Calculated properties

β-TaNO (P21/c, no. 14) | MACE-MPA-0 (machine-learned potential) | volume: 11 Å³/atom; vs experimental value: volume = 10.66 Å³/atom (diffraction)
HfGe3O8 (Cmmm, no. 65) | DFT-r2SCAN | volume: 10 Å³/atom
vanadium monoxide (I4/mmm, no. 139) | rSCAN (remark: doubtful: the cell isn't fully relaxed) | volume: 10 Å³/atom; vs experimental value: VO (Fm-3m): volume = 8.57 Å³/atom (diffraction)
Cd2ZnTe3 (Cmc21, no. 36), biaxial ε∥ = -1%, (010) plane | DFT-PBEsol | volume: 32 Å³/atom
Hg4SSe2Te (Cm, no. 8) | DFT-PBE | volume: 31 Å³/atom
Cr4O5 (Cmcm, no. 63) | DFT-PBE | volume: 10 Å³/atom
InGaAlP3 (P3m1, no. 156) | PET-OMAD-S (machine-learned potential) | volume: 22 Å³/atom
CrSSe (P3m1, no. 156), biaxial ε∥ = +0.5%, (0001) plane | rev-vdW-DF2 | volume: 18 Å³/atom
SrZn13 (Fm-3c) | DFT-PBEsol | volume: 15 Å³/atom; vs experimental value: volume = 16.37 Å³/atom (diffraction)
CsTlF3 (Fm-3m, no. 225) | DFT (LDA) | volume: 20 Å³/atom
Li2ThN2 (P-3), at 6 GPa | DFT-r2SCAN | volume: 12 Å³/atom; vs experimental value: Li2ThN2 (P-3) at ambient pressure: volume = 13.11 Å³/atom (diffraction)
MgCd3S2Se2 (Amm2, no. 38) | DFT-PBEsol | volume: 26 Å³/atom
Fe4CdB4Pb (Cmmm, no. 65) | DFT-PBE | volume: 11 Å³/atom
Ba2TaSnO6 (P4/mmm, no. 123), biaxial ε∥ = +1.5%, (001) plane | SevenNet-0 (machine-learned potential) | volume: 15 Å³/atom
HfWO5 (Pmma, no. 51), under 5 GPa | DFT-PBEsol | volume: 12 Å³/atom
CdHgS2 (R3m, no. 160) | MACE-MPA-0+D3(BJ) (machine-learned potential) | volume: 26 Å³/atom